DFT results

trigonal SnSiO4 (P321, trigonal) / MACE-MPA-0 (machine-learned potential) / lowest optical phonon frequency at Γ (imaginary shown as negative) -86.20 cm^-1
cubic Cs2GeF6 (Fm-3m, cubic) / PET-MAD-S 1.6+D3(BJ) (machine-learned potential) / lowest optical phonon frequency at Γ (imaginary shown as negative) 76.13 cm^-1
MgCo6Ga6 (P6/mmm) / SevenNet-l3i5 (machine-learned potential) / lowest optical phonon frequency at Γ (imaginary shown as negative) 45.31 cm^-1
ZnIn2Se4 (I-4), +0.75% biaxial strain in the (001) plane / r2SCAN / lowest optical phonon frequency at Γ (imaginary shown as negative) 67.83 cm^-1 / one-third of the trace of the high-frequency dielectric tensor 6.723 / n∞ (orientational average) 2.593 [measured: ZnIn2Se4 (I-4): electronic permittivity 6.84 (film, nanostructure, transmittance and reflectance)]
rhombohedral MoS2, +1.5% equibiaxial strain in (0001), other strain components zero / PBE+D3(BJ) / lowest optical phonon frequency at Γ (imaginary shown as negative) 281.2 cm^-1
rhombohedral Ga5ScN6 (gallium scandium nitride) (R3, rhombohedral), same cell size and shape as Ga5AlN6 / PBEsol / lowest optical phonon frequency at Γ (imaginary shown as negative) 132.5 cm^-1
monoclinic RuIrCo2 intermetallic (C2/m, monoclinic) / PET-OMat-S (machine-learned potential) / lowest optical phonon frequency at Γ (imaginary shown as negative) 127.6 cm^-1
orthorhombic GaB2N2P (Imm2, orthorhombic) / PET-OMAD-S (machine-learned potential) (remark: doubtful: it relaxed to a cell whose proportions differ from the given one's by over 8%) / lowest optical phonon frequency at Γ (imaginary shown as negative) 54.75 cm^-1
orthorhombic Ti2SiGe (Pmmm, orthorhombic) / PBEsol / lowest optical phonon frequency at Γ (imaginary shown as negative) 91.17 cm^-1
orthorhombic TiIrCoNi intermetallic (Pmmm, orthorhombic) / PBEsol / lowest optical phonon frequency at Γ (imaginary shown as negative) 166.9 cm^-1
GaHO2, 2D sheet / r²SCAN+D3(BJ) / lowest optical phonon frequency at Γ (imaginary shown as negative) 76.91 cm^-1
trigonal Al2MoO6 (aluminum molybdenum oxide) (P-31m, trigonal) / PBEsol / lowest optical phonon frequency at Γ (imaginary shown as negative) 255.7 cm^-1 / one-third of the trace of the high-frequency dielectric tensor 6.415 / n∞ (orientational average) 2.533 / Δn (ne − no) 0.361
rhombohedral PtCu3Al intermetallic (R3m, rhombohedral) / EAM (force field) / lowest optical phonon frequency at Γ (imaginary shown as negative) 46.44 cm^-1
orthorhombic HfSnO4 (hafnium tin oxide) (Cmmm, orthorhombic), (001) in-plane biaxial strain of +3% / PBEsol / lowest optical phonon frequency at Γ (imaginary shown as negative) 120.3 cm^-1 / one-third of the trace of the high-frequency dielectric tensor 4.577 / n∞ (orientational average) 2.139
HfSeTe, 2D sheet / PET-OMat-S (machine-learned potential) / lowest optical phonon frequency at Γ (imaginary shown as negative) 46.86 cm^-1
hexagonal In2SeS (P-6m2, hexagonal) / PBE+D3 / lowest optical phonon frequency at Γ (imaginary shown as negative) 22.43 cm^-1
orthorhombic YHf2V intermetallic (Pmm2, orthorhombic) / PET-OMat-S (machine-learned potential) / lowest optical phonon frequency at Γ (imaginary shown as negative) 44.16 cm^-1
rhombohedral MgZnO2 (magnesium zinc oxide) (R-3m, rhombohedral), (0001) in-plane biaxial strain of -1.2% / PBEsol / lowest optical phonon frequency at Γ (imaginary shown as negative) 169.6 cm^-1 / one-third of the trace of the high-frequency dielectric tensor 3.990 / n∞ (orientational average) 1.998 / Δn (ne − no) -0.005
trigonal Sr2SnMnO6 (strontium tin manganese oxide) (P-3m1, trigonal) / PBEsol (remark: not the ground state) / lowest optical phonon frequency at Γ (imaginary shown as negative) -118.2 cm^-1
orthorhombic Na2BaSi4 (sodium barium silicide) (Ima2, orthorhombic) / PBE / lowest optical phonon frequency at Γ (imaginary shown as negative) 30.50 cm^-1
cubic LuGdIn2 intermetallic (Fm-3m, cubic) / MACE-MPA-0 (machine-learned potential) / lowest optical phonon frequency at Γ (imaginary shown as negative) 73.70 cm^-1
Zn2SSe (P3m1) / PET-OMat-S (machine-learned potential) / lowest optical phonon frequency at Γ (imaginary shown as negative) 62.30 cm^-1
wurtzite BP (P63mc), -2% biaxial strain in the (0001) plane / PBE / lowest optical phonon frequency at Γ (imaginary shown as negative) 217.5 cm^-1 / one-third of the trace of the high-frequency dielectric tensor 9.145 [measured: unstrained BP (zinc-blende, F-43m): electronic permittivity 8.2]
monoclinic GaAl5N6 (gallium aluminum nitride) (Pm, monoclinic) / PET-OMAD-S (machine-learned potential) / lowest optical phonon frequency at Γ (imaginary shown as negative) 150.0 cm^-1